DFT results

When the nickel silicide NiSi in Pmmn (+2.4% equibiaxial strain in (100), other strain components zero) is calculated with DFT-PBEsol, the near-Fermi-level density of states (DOS, window half-width ≈ 0.2 eV) is 0.288 states/eV per atom, the average Fermi velocity is 5.629 10⁵ m/s, the ΔE vs. the undeformed cell is 17.39 meV per atom and the half-trace of the in-plane stress tensor (compression negative) is 9.586 GPa. When unstrained AlSb (F-43m) is measured, the volume is 28.86 Å³/atom (diffraction). When the aluminum antimonide AlSb in F-43m (under biaxial strain of +1.5% in the (001) plane) is calculated with DFT (r2SCAN), the average volume per atom is 29.9 Å³ per atom. When intermetallic Ti2MoNbRu4 in Pmmm is calculated with PET-MAD-S 1.6 (machine-learned potential), the E_form is -0.43 eV/atom. When CdZnO2 in R3m (+2% biaxial strain in the (0001) plane) is calculated with PET-OMat-S (machine-learned potential), the average volume per atom is 14.9 Å³ per atom. When wurtzite AlN (under biaxial strain of +2.4% in the (11-20) plane) is calculated with DFT-PBEsol, the wavenumber of the lowest-lying optical phonon at the Brillouin zone centre (negative if imaginary) is 227.8 cm⁻¹. We ran PET-MAD-S 1.6 (machine-learned potential) on the lithium barium fluoride LiBaF3 in Pm-3m and found that its average volume per atom is 12.6 Å³ per atom. When TaNb5C6 in P-6 (+2% biaxial strain in the (0001) plane) is calculated with RPBE, the near-Fermi-level density of states (DOS, window half-width ≈ 0.4 eV) is 0.537 states/eV per atom. When the lead cadmium sulfide PbCdS2 in P-6m2 is calculated with DFT (LDA) (remark: doubtful: it includes the strain energy of another functional's geometry), the E_form is -0.33 eV/atom. When marcasite-type OsAs2 is calculated with hybrid DFT (HSE06), the calculated E_g (direct) is 1.627 eV. When La3Cr5SiO14 in P3 is calculated with DFT (r2SCAN), the calculated k-mesh bandgap (can be wider than the actual bandgap, values under 0.1 eV given as 0) is 0.86 eV. When the aluminum tantalum oxide AlTaO4 in P-4m2 is calculated with r²SCAN0, the calculated band gap is 5.65 eV. Measurements on unstrained BiOBr (P4/nmm) find a volume of 20.64 Å³/atom (diffraction). We ran DFT-PBEsol on BiOBr in Pnma (under biaxial strain of +1.5% in the (001) plane) and found that its average volume per atom is 21.9 Å³ per atom. We ran DFT-PBE on the cadmium mercury telluride CdHgTe2 in P3m1 (under biaxial strain of -2% in the (0001) plane) and found that its calculated band gap is 0.00 eV. We ran MACE-MPA-0 (machine-learned potential) on the strontium zirconium hafnium oxide Sr2ZrHfO6 in P4mm and found that its bulk modulus B is 142 GPa. When ZrNF in F-43m (+0.5% uniaxial strain along [001]) is calculated with DFT-PBE, the calculated E_g (direct) is 3.760 eV. We ran PET-MAD-S 1.6 (machine-learned potential) on the hafnium cobalt germanide Hf4Co7Ge6 in Im-3m and found that its average volume per atom is 13.8 Å³ per atom. When GeSi4 in R3m is calculated with DFT-PBEsol, the unit cell dimension a is 3.872 Å, the length of lattice vector c is 47.37 Å, the mass density is 2.996 g/cm^3, the average nearest-neighbour interatomic distance is 2.359 Å, the minimum first-shell distance around Si is 2.347 Å and the d_max from Si to its first coordination shell is 2.401 Å. Experimentally, Li2MnF6 (P-3m1) has a volume of 10.44 Å³/atom (diffraction). We ran DFT-PBEsol on the lithium manganese fluoride Li2MnF6 in P-3m1 and found that its average volume per atom is 10.1 Å³ per atom. We ran DFT (LDA) on InBSb2 in R3 and found that its E_form is 0.37 eV/atom. We ran HSEsol on NaCaAsO4 in Pnma and found that its calculated E_g (direct) is 5.368 eV. Experimentally, Cs2AgSbCl6 (Fm-3m) has a volume of 30.32 Å³/atom (213 K, diffraction). When Cs2AgSbCl6 in P4/mmm (P4/mmm ordering, 33% unlike pairs) is calculated with DFT-PBEsol, the average volume per atom is 30.2 Å³ per atom. We ran DFT-PBEsol on SbIn3O6 in R3 and found that its average volume per atom is 13.3 Å³ per atom. When SiSn in P-6m2 is calculated with DFT (LDA), the average volume per atom is 25.8 Å³ per atom. When the indium chromium vanadium oxide InCrV2O8 in C2/m is calculated with PET-OMat-S (machine-learned potential), the wavenumber of the lowest-lying optical phonon at the Brillouin zone centre (negative if imaginary) is 130.3 cm⁻¹.